compound	symmetry	case	theory	remark	result	measured
ZrTiSnS6	-	neutral Sn vacancy in a sheet, 36-atom cell, from the pure elements	DFT-HSE06	doubtful: it includes the strain energy of another functional's geometry	defect formation enthalpy ΔH_f 2.77 eV	-
Ta2S	-	P substituting for S in a sheet, 1 in 8	DFT-PBEsol	-	ΔE_sub 0.42 eV	-
TaZrHfS6	P312	-	OFR2	-	density of states within about 0.4 eV of the Fermi energy 0.408 states/eV per atom	-
K2NiCl4	I4/mmm	-	DFT-PBEsol	doubtful	cell volume per atom 24.0 Å3/atom	-
chalcopyrite ZnSiP2	I-42d	bismuth substitutional on silicon (Bi_Si), 1/8 substitution	DFT-HSE06	doubtful: it includes the strain energy of another functional's geometry	ΔE_sub 2.76 eV	-
NbTi5C2N4	P3m1	neutral nitrogen vacancy (V_N) (site 1 of 4), 48 atoms per supercell	DFT-PBEsol	-	density of states within about 0.4 eV of the Fermi energy 0.345 states/eV per atom	-
Mo2Sc2C3	C2/m	(001)-oriented surface, 15.5 Å slab	DFT-PBEsol	-	density of states within about 0.2 eV of the Fermi energy 0.537 states/eV per atom	-
Al2NiTa	P4/mmm	(110)-oriented surface, 8.0 Å slab	DFT-PBEsol	-	E_vac − E_F 4.42 eV	-
TaNbMo2	P4/mmm	Hf substituting for Ta, 1 in 8	DFT-r2SCAN	-	ΔE_sub 0.49 eV	-
AlAg3	C2/m	(100)-oriented surface, 6.0 Å slab	DFT-HSE06	doubtful: it includes the strain energy of another functional's geometry	specific surface energy 0.99 J m-2	-
NiHf2Si2	C2/m	-	DFT-PBEsol	-	computed band gap 0.00 eV	-
Ti4WGe3	C2/c	neutral Ge vacancy (next to 8 Ti and 2 W), 32-atom cell, from the pure elements	SCAN+rVV10	doubtful: it includes the strain energy of another functional's geometry	defect formation enthalpy ΔH_f 4.11 eV	-
Al8GaInP8Sb2	C2	-	v2-sregTM	-	average electron effective mass 0.40 mₑ	-
Cu3Pd5	Cmmm	-	DFT (LDA)	-	density of states within about 0.4 eV of the Fermi energy 0.926 states/eV per atom	-
SnZnCa	Cmcm	-	r²SCAN-L	-	density of states within about 0.4 eV of the Fermi energy 0.231 states/eV per atom	-
GaTi2C	R3m	-	optB88-vdW	doubtful: it includes the strain energy of another functional's geometry	ΔE_f -0.81 eV per atom	-
Mo2IrRh	Pmm2	neutral Mo-on-Rh antisite, 32-atom cell	DFT (LDA)	-	density of states within about 0.4 eV of the Fermi energy 0.827 states/eV per atom	-
Zn8Au10TiHf	I4/mmm	-	DFT-r2SCAN	-	spin polarization P close to the Fermi level 9.98 %	-
SnGe3C2	P3m1	-	PET-MAD-S 1.6 (machine-learned potential)	-	K_0 104 GPa	-
SnCa2S4	Pbam	-	DFT-HSE06	-	cell volume per atom 22.8 Å3/atom	-
ZnAu4Mg3	P4/mmm	(110)-oriented surface, 6.9 Å slab	rev-vdW-DF2	-	density of states within about 0.2 eV of the Fermi energy 0.271 states/eV per atom	-
Fe3Ge	Pm-3m	-	r²SCAN-L	-	density of states within about 0.4 eV of the Fermi energy 0.687 states/eV per atom; spin polarization P close to the Fermi level -23.04 %; highest spin magnetic moment among all atomic sites 2.382 μ_B	ordered moment 2.2 μB (for Fe, magnetization and Mossbauer spectroscopy)
Sc2Ti2MoAl3	F222	-	PET-OMAD-S (machine-learned potential)	-	cell volume per atom 17.0 Å3/atom	-
PbCa2Br6	P-31m	(10-10)-oriented surface, 18.9 Å slab	DFT-HSE06	-	specific surface energy 0.31 J m-2	-